Simulation summary

Compound, Symmetry, Case, experiment, Method, Calculated direct band gap [eV]
monoclinic zinc molybdate(001) surface, -, 7.3 Å thick, "ZnMoO4 (P2/c): optical gap 3.17 eV (at an unstated temperature, by optical absorption, on a powder of microcrystals)", r2SCAN meta-GGA, 2.808
CdMgSTe(11-20) surface, R3m, 8.6 Å thick, -, HISS+SOC, 2.707
PtS2Cl2, C2/m, -, -, evGW0@r²SCAN, 1.831
imiterite (HgAg2S2), P21/c, -, -, PBEsol+D3(BJ), 0.516
NaRbS, P4/nmm, -, -, sX-LDA, 2.794
ZnTiO3 (zinc metatitanate), Cmc21, "(010) face, 13.7 Å thick", bulk ZnTiO3 (R-3): band gap 3.1 eV, r2SCAN meta-GGA, 2.718
Cd4SnS4Se, R3m, "(11-20) surface, 3.9 Å film", -, r2SCAN meta-GGA, 2.509
FrAt (francium astatide), Pm-3m, "(110) face, 9.9 Å thick", -, HSE06 hybrid DFT, 3.249
RbKZn2P2, P-3m1, "(11-20) surface, 8.1 Å film", -, HSE12, 2.276
RhKSe2, R3m, -, -, HSE06 hybrid DFT, 1.966
PbLiCsSe2(010) surface, C2/m, 9.0 Å thick, -, GGA-PBEsol, 1.969
BaInTaO5, -, "(110) film, about 11 Å thick (on the ordered crystal's own axes), with Ra for the outermost Ba", -, r2SCAN meta-GGA, 3.160
Sr2MgS3, P-3m1, "(10-10) surface, 3.5 Å film", -, HSE06 hybrid DFT, 1.920
Sn2SSe3, Cm, -, -, GW (G0W0@PBE), 1.561
Zr2Hf3S9Te, Cm, "freestanding sheet, layer number N = 1", -, rVV10, 0.213
Zn2GaPN4, I-4, "(100) surface, 8.9 Å film", -, HSE06 hybrid DFT, 1.829